First-principles data

1. Mo1 Nb2 Ta1 W4 (space group Pmmm, no. 47), Ti(Nb) center, site fraction 1/8: r²SCAN N(E) within ~0.4 eV of EF 0.577 states/eV per atom
2. Pt6 Sb1 Zn1 (space group P4/mmm, no. 123), Pd(Pt) center (next to 8 Pt, 2 Sb and 2 Zn), site fraction 1/24: vdW-DF2 N(E) within ~0.4 eV of EF 0.631 states/eV per atom
3. Mg2 Pd1 Sc1 (space group Cmcm, no. 63): optB88-vdW N(E) within ~0.4 eV of EF 0.669 states/eV per atom
4. Ba1 Mn2 O5 Sr1 (space group P4/mmm, no. 123), neutral V(O) center (site 1 of 2), 36-atom supercell: GGA-PBEsol (remark: not the ground state) N(E) within ~0.4 eV of EF 0.255 states/eV per atom, spin polarization ratio near the Fermi energy 23.53 %, M_tot per cell 29.87 μ_B, largest single-site spin moment (m_max) 3.203 μ_B
5. Co4 Ge2 Hf3 Si2 (space group Immm, no. 71), neutral Ge(Co) center, 33-atom supercell: SOGGA N(E) within ~0.4 eV of EF 0.527 states/eV per atom
6. Al1 Ca2 Ga1 Ir2 (space group C2/c, no. 15), Ru(Ir) center, site fraction 1/8: GGA-PBEsol N(E) within ~0.4 eV of EF 0.417 states/eV per atom
7. gamma′-Ni3Al: GGA-PBEsol N(E) within ~0.4 eV of EF 0.965 states/eV per atom, spin polarization ratio near the Fermi energy -23.80 %, largest single-site spin moment (m_max) 0.240 μ_B; vs measured: ordered moment = 0.075 μB (cubic Cu3Au type (L1_2), for Ni, magnetisation)
8. S7 Se1 Ta1 W3 (space group Pm, no. 6), neutral Se(S) center (site 2 of 7), 24-atom supercell: rVV10 N(E) within ~0.4 eV of EF 0.303 states/eV per atom